{"formula": "MgSb2F12", "sg": "P-1", "xc": "r2SCAN+D3(BJ)", "highest zone-center phonon frequency of the computed cell [1/cm]": 710.2}
{"formula": "tetragonal Co2MnFe", "sg": "No. 123", "xc": "PET-OMat-S (machine-learned potential)", "highest zone-center phonon frequency of the computed cell [1/cm]": 306.6, "mixing enthalpy with respect to Pm-3m CoFe and Pm-3m CoMn [meV atom⁻¹]": 0.496}
{"formula": "MgZr2C", "sg": "R-3m", "case": "on the lattice of MgTi2C", "xc": "r2SCAN meta-GGA", "ab-plane electron-phonon resistivity at 300 K [uOhm cm]": 11.65, "c-axis electron-phonon resistivity at 300 K [uOhm cm]": 26.83, "λep": 0.161, "conduction-electron mean free path at 300 K [nm]": 15.94}
{"formula": "tetragonal Ga2Te5", "sg": "No. 87", "case": "+1.2% (001) biaxial strain", "xc": "PET-MAD-S 1.6 (machine-learned potential)", "average κL at 300 K [W m-1 K-1]": 2.535, "lattice contribution to the thermal conductivity normal to the c axis at 300 K [W m-1 K-1]": 2.143, "c-axis lattice thermal conductivity at 300 K [W m-1 K-1]": 3.320, "mean κ_lat of the monoisotopic crystal at T = 300 K [W m-1 K-1]": 2.580}
{"formula": "Ti2BTe", "sg": "R-3m", "xc": "r2SCAN meta-GGA", "remark": "without LO-TO splitting", "ω_max(Γ) [1/cm]": 533}
{"formula": "orthorhombic V5Si", "sg": "No. 65", "case": "pressure: 4.5 GPa", "xc": "HISS", "computed band gap Eg [eV]": 0.00}
{"formula": "trigonal Hf3ScP4", "sg": "No. 156", "xc": "HSE06 hybrid DFT", "mean atomic volume [Å³ per atom]": 18.1}
{"formula": "hexagonal Sb2Te", "sg": "P-3m1", "case": "+1.5% biaxial strain in the (10-10) plane", "xc": "OFR2", "computed band gap Eg [eV]": 0.00}
{"formula": "tetragonal SiC", "sg": "No. 136", "case": "[100] axis strained uniaxially by -2%", "xc": "GFN1-xTB (tight binding)", "mean atomic volume [Å³ per atom]": 11.7, "experiment": "unstrained SiC (24-layer polytype, R3m): volume = 10.37 Å³/atom (diffraction)"}
{"formula": "tetragonal BaCaMg", "sg": "No. 107", "xc": "HSE06 hybrid DFT", "bulk modulus B0 [GPa]": 16}
{"formula": "rhombohedral BaCu2Al", "sg": "No. 166", "xc": "r2SCAN meta-GGA", "a-axis length [Å]": 4.307, "lattice constant c [Å]": 17.15, "density [g/cc]": 5.269, "average nearest-neighbor distance [Å]": 2.668}
{"formula": "orthorhombic Sc2Zn4AlGa3", "sg": "No. 21", "xc": "HSE06 hybrid DFT", "computed band gap Eg [eV]": 0.00}
{"formula": "tetragonal V6WPt", "sg": "No. 139", "xc": "r2SCAN-L", "mean atomic volume [Å³ per atom]": 13.8}
{"formula": "orthorhombic SnO2", "sg": "No. 31", "xc": "HSE06 hybrid DFT", "computed direct band gap [eV]": 2.673, "experiment": "SnO2 (rutile, P42/mnm): band gap = 3.5 eV"}
{"formula": "baddeleyite-type LuOF", "xc": "HSE06 hybrid DFT", "computed direct band gap [eV]": 6.484}
{"formula": "tetragonal Hf3Fe2Ni", "sg": "No. 123", "case": "+3% [100] uniaxial strain, lateral dimensions fixed", "xc": "r2SCAN meta-GGA", "average nearest-neighbor distance [Å]": 2.738, "shortest Fe–neighbor distance in the first coordination shell [Å]": 2.732, "maximum distance from Fe to its first-shell neighbors [Å]": 2.737}